Formula & Symmetry & Case & Theory & Remark & Calculated E$_g$ [eV] & measured \\
\hline
cubic CoVGe & P$\bar{4}$3m & - & LDA & - & 0.00 & - \\
InGa3As2P2 & Pmm2 & - & PBE0-1/3 & - & 2.59 & - \\
orthorhombic AlLa$_2$Si & Amm2 & -4.5% isotropic strain within the (010) plane & optB88-vdW & - & 0.00 & - \\
trigonal Pb$_5$Sn$_6$Si$_5$ & P3m1 & - & TPSS & - & 0.00 & - \\
epsilon-nickel nitride & - & - & HISS & - & 0.00 & - \\
hexagonal Al$_3$AuIn$_3$Ge$_2$ & P$\bar{6}$2m & +2.4% isotropic strain within the (10$\bar{1}$0) plane & PBEsol & - & 0.00 & - \\
hexagonal ordered BaZnGe$_{0.5}$Sn$_{0.5}$ & P$\bar{6}$m2 & +3% [0001] uniaxial strain & HSE06 & - & 0.00 & - \\
monoclinic RuCuAg$_2$Co$_2$ & C2/m & - & PBEsol & - & 0.00 & - \\
Sr2BiSbO4BrCl & Pm & at 4 GPa & r2SCAN & - & 3.77 & - \\
NaFeF3 & Cmcm & -2% uniaxial strain along [010] & LDA & - & 0.00 & - \\
ScInGaAlSe6 & R3 & - & DD-PBE0 & - & 1.63 & - \\
orthorhombic AlGa$_6$NSb$_6$ & Imm2 & - & LDA & - & 0.00 & - \\
orthorhombic ordered Ba$_{0.5}$Sr$_{0.5}$MgIn$_3$ & C222 & under biaxial strain of -4.5% in the (001) plane, other dimensions fixed & r²SCAN+SOC & - & 0.00 & - \\
triclinic C$_{38}$H$_{52}$N$_2$S$_2$ & P$\bar{1}$ & - & HSE06+D3 & - & 2.57 & - \\
La2YScO6 & P21/c & +1.6% biaxial strain in the (001) plane, other dimensions held & HSE06 & - & 6.05 & - \\
Mg2Cd2S2TeSe & Pm & - & HSE06 & - & 2.15 & - \\
NbNi & Pmma & +2.4% uniaxial strain along [001] & r2SCAN & - & 0.00 & - \\
cubic SnNi$_4$U & F$\bar{4}$3m & - & optB88-vdW & - & 0.00 & - \\
monoclinic C$_2$As$_2$O$_6$S$_2$ & C2/c & at 6 gigapascals & HSE06+D3(BJ) & - & 2.85 & - \\
SrAg2SnSe4 & I-42m & - & HSE06 & doubtful & 0.35 & - \\
monoclinic Cd$_6$S$_2$Se$_3$Te & Cm & under biaxial strain of +1.6% in the (001) plane, other dimensions fixed & PBE0-1/3 & - & 2.40 & - \\
trigonal SnTi$_2$ZrS$_8$ & P3m1 & - & rVV10 & - & 0.37 & - \\
ZrTi2V6 & C2/m & - & optPBE-vdW & - & 0.00 & - \\
rhombohedral SnPb$_4$S$_5$ & R$\bar{3}$m & - & SOGGA & - & 0.00 & Pb0.8Sn0.2S (alloy, Pnma): band gap = 1.22 eV (295 K, diffuse reflectance) \\
orthorhombic HfPbSe$_3$ & Amm2 & - & HSE06 & - & 0.71 & - \\
monoclinic In$_2$CdCu$_2$Se$_5$ & Cm & +1.6% isotropic strain within the (001) plane & HSE06 & - & 0.63 & - \\
Ca2TeSeS2 & Pm & on the lattice of Ba2TeSeS2 & rev-vdW-DF2 & - & 0.91 & - \\
PdO2F2 & P-1 & at 0.5 GPa & rev-vdW-DF2 & - & 0.90 & - \\
tetragonal Ir$_3$Si & I4/mcm & +4.5% isotropic strain within the (001) plane & PBEsol & - & 0.00 & - \\
monoclinic C$_{18}$H$_{10}$Cl$_2$Sb$_2$ & P2$_1$/c & - & DD-r²SCANH & - & 4.49 & - \\
orthorhombic BaSe$_2$Mo$_2$O$_{11}$ & Cmc2$_1$ & - & PBEsol & - & 2.42 & - \\
tetragonal ordered Cs$_{0.5}$K$_{1.5}$S & P$\bar{4}$m2 & - & HSE06 & - & 2.91 & - \\